First-principles data

Task: estimate the DFT (PBEsol) result for Mn₅Fe in Cm (-1.6% biaxial strain in the (100) plane).
Answer: density of states within about 0.2 eV of the Fermi level 1.189 states/eV per atom, energy relative to the unstrained cell 9.755 meV/atom and mean in-plane stress, positive in tension -9.858 GPa

Task: estimate the vdW-DF3-opt2 result for AuHg₄ in I4/mmm (on the lattice of AuAg4).
Answer: theoretical band gap 0.0 eV

Q: What does PBEsol+DMFT give for CaCo₃SiGe₃O₁₂ in R3̄?
A: The theoretical band gap is 3.6 eV.

Q: What does r²SCAN+rVV10 give for Co₅Pd₃ in R3m (at 5 GPa)?
A: The theoretical band gap is 0.0 eV.

Q: What does PET-OMat-S (machine-learned potential) give for B₂Al₅As₄P₃ in R3m?
A: The shear modulus (Hill average) is 45.45 GPa, the Young's modulus (Hill average) is 114.9 GPa, the elastic constant C11 is 137.5 GPa, the elastic constant C12 is 48.29 GPa, the elastic constant C13 is 44.92 GPa and the elastic constant C33 is 186.4 GPa.

Task: estimate the AM05 result for Cu₃Ag in I4/mmm (on the lattice of Cu3In).
Answer: density of states within about 0.2 eV of the Fermi level 0.314 states/eV per atom

Q: What does r2SCAN meta-GGA give for Li₃PS₄ in I4̄2m?
A: The density is 1.926 g/cm³, the mean distance to the nearest neighbour is 2.195 Å, the lattice constant c is 10.08 Å and the mean distance from the Li site to its 4 nearest neighbours is 2.443 Å.

Task: estimate the PET-OMat-S (machine-learned potential) result for FeNi₅Al in P4/mmm (remark: not the ground state).
Answer: formation energy -0.1 eV/atom

Task: estimate the r²SCAN+D3(BJ) result for C₂Cl₄N₃As in Cmcm (on the lattice of C2Cl4N3P).
Answer: mean distance to the nearest neighbour 1.603 Å and mean distance from the As site to its 2 nearest neighbours 1.777 Å

Q: What does r2SCAN meta-GGA give for Sr2TiPbO6 in R-3 (remark: doubtful)?
A: The hole mass (harmonic mean over directions) is 1.832 m_e.

Q: What does PET-MAD-S 1.6 (machine-learned potential) give for quartz-type GeO₂ (+1.5% uniaxial strain along [1-100])?
A: The volume is 14 Å³/atom.
When unstrained GeO2 (P3121) is measured, the volume is 13.54 Å³/atom (298 K, diffraction).

Q: What does DFT (PBEsol) give for MoWPt4 in C2/m?
A: The theoretical band gap is 0.0 eV.